Simulation summary

[r²SCAN+U] spinel ZFO: total magnetic moment per atom = 0.00 μB/atom
[OFR2] Rh2FeSn in #139: V/N = 14.7 Å^3/atom
[G0W0@HSE06] Mg3NiO4 in #166, start: HSE06: E_g (G0W0/HSE06) = 6.59 eV, minimum spin-conserving direct band gap (HSE06+G0W0) = 6.59 eV, splitting between majority- and minority-spin conduction band edges in HSE06-based G0W0 = 0.18 eV, splitting between majority- and minority-spin valence band edges in HSE06-based G0W0 = 0.10 eV
[PBEsol+DMFT at 600 K with a fixed double counting] MnFeB3 in Cmcm, double counting: fixed, bands: pbesol, kelvin: 600: magnetic-ion PDOS normalized to the total DOS at the poorer DMFT gap edge (0 when the gap is absent or determined by a wide band) = 0.00 %
[DFT-r2SCAN] AgHgF3 in #161: B_0 = 60 GPa
[the RPA on formation and cohesion (on r²SCAN's orbitals)] Pt11In5 in #10 (remark: from fcc In): ACFDT-RPA formation energy = -0.486 eV per atom
[DFT-r2SCAN] Ti5Mn4In in #123: ΔE_f = -0.15 eV per atom
[r²SCAN+rVV10] Ag2I3Cl in P-1, (001) surface: specific surface energy = 0.19 J/m^2
[PBE0] HfMoSb4 in #8: calculated minimum direct energy gap = 0.12 eV, crystal density = 9.32 g cm⁻³
[DFT-r2SCAN] pyrochlore yttrium hafnate: total magnetic moment per atom = 0.00 μB/atom
[r²SCAN, Reuss's bound at 300 K] RhCu8 in I4/mmm: bulk modulus in the Reuss approximation at T = 300 K from the r2SCAN meta-GGA = 162.5 GPa
[G0W0@HSE06] SrNi4O8 in #166: minimum spin-conserving direct band gap (HSE06+G0W0) = 2.17 eV, splitting between majority- and minority-spin conduction band edges in HSE06-based G0W0 = 0.00 eV, E_g (G0W0/HSE06) = 2.17 eV, splitting between majority- and minority-spin valence band edges in HSE06-based G0W0 = 0.00 eV
[DFT-PBEsol] MgTi4Co5 in R-3m, (10-14) surface: specific surface energy = 2.23 J/m^2
[DFT-HSE06] Sr2AuIn5 in #63: calculated energy band gap = 0.00 eV
[r²SCAN+rVV10] Rb3ErF6 in Fm-3m: V/N = 21.1 Å^3/atom
[DFT-HSE06] ZnCr2F12 in #2: calculated minimum direct energy gap = 2.80 eV
[DFT-r2SCAN] Zn2SnSiP4 in #82: B_0 = 82 GPa
[r²SCAN+rVV10] Al2Si2O5(OH)4 in P1: B_0 = 69 GPa [experiment: bulk modulus = 66.39 GPa (powder, synchrotron X-ray diffraction in a diamond anvil cell to 3 GPa)]
[DFT-r2SCAN] MnNiRhIn in #216: V/N = 14.6 Å^3/atom
[DFT-r2SCAN] La2SiO2 in #139: crystal density = 5.01 g cm⁻³, energy above the convex hull of competing phases = 225 meV atom⁻¹, cohesive energy per atom = 6.13 eV per atom
[DFT-r2SCAN] Rb2Ba(CO3)2 in #166: ΔE_f = -2.12 eV per atom
[r²SCAN+rVV10] Sb8S3 in #166: V/N = 27.8 Å^3/atom
[r²SCAN+rVV10] In2BiSb in #122: V/N = 36.2 Å^3/atom
[DFT-r2SCAN] LaFe9Si4 in #140: total magnetic moment per atom = 1.55 μB/atom